When LiCa2CuSb4 (P-4m2) is calculated with r2SCAN+rVV10, the net magnetic moment is 0.00 μB per atom. When Br4CsMn (No. 127) is calculated with r2SCAN+U+rVV10, the largest atomic moment is 4.04 μB, the magnetisation is 0.00 T and the lead of parallel spins over the best other order is -8 meV per magnetic atom. When N-phase NaNbO3 is calculated with a switching path (energies and Berry phases in r2SCAN), the ideal switching field is 4.0 MV/cm. We ran hybrid DFT (HSE06) on cubic perovskite CaCsF3 (remark: without LO-TO splitting) and found that its highest zone-center phonon frequency is 345 cm⁻¹. We ran DFT (r2SCAN) on F6SiYb (No. 166) and found that its density is 5.97 g/cm³, its energy above competing phases is -15 meV/atom and its cohesive energy is 5.16 eV/atom. We ran DFT (r2SCAN) on As3GaSiZn (No. 8) and found that its electronic permittivity by r2SCAN is 11.41. We ran Boltzmann equation in PET-OMat, on a structure that the potential relaxed and DFT didn't on AsCeNZn (No. 129) (temperature: 300) and found that its mean lattice thermal conductivity at 300 K by the Boltzmann equation in a learned potential is 4.91 W/(m K), its lattice thermal conductivity in its best direction at 300 K by the Boltzmann equation in a learned potential is 6.62 W/(m K), its lattice thermal conductivity in its worst direction at 300 K by the Boltzmann equation in a learned potential is 1.49 W/(m K), its ratio of the best direction's lattice thermal conductivity to the worst's at 300 K by the Boltzmann equation in a learned potential is 4.44, its mean lattice thermal conductivity with one isotope of each element at 300 K by the Boltzmann equation in a learned potential is 4.93 W/(m K) and its mean width of the phonons, as a share of their frequency, at 300 K by the Boltzmann equation in a learned potential is 2.4 %. We ran DFT (r2SCAN) on BaN6 (No. 97) and found that its density is 3.06 g/cm³, its energy above competing phases is 80 meV/atom and its cohesive energy is 4.61 eV/atom. Measurements on BaN6 (P21/m) find a density of 3.22 g/cm³. When BOsTi (No. 189) is calculated with DFT-PBEsol, the resistivity at 300 K of a square wire 8 nm wide is 41.9 μΩ cm. When ScI3 (R-3) is calculated with HSE06+D3, the formation energy is -1.43 eV per atom. Experiment gives ScI3 (R-3) a formation enthalpy of -531.7 kJ/mol, or -1.378 eV/atom (298 K). When β-InSe (P63/mmc) is calculated with hybrid DFT (HSE06), the computed band gap is 1.20 eV. When InSe (P63/mmc) is measured, the band gap is 1.34 eV (as the energy of the lowest free exciton, at 17 K, by optical absorption, on a single crystal). We ran DFT (r2SCAN) on Cl6CsHfK (No. 186) and found that its volume is 29.9 Å³ per atom.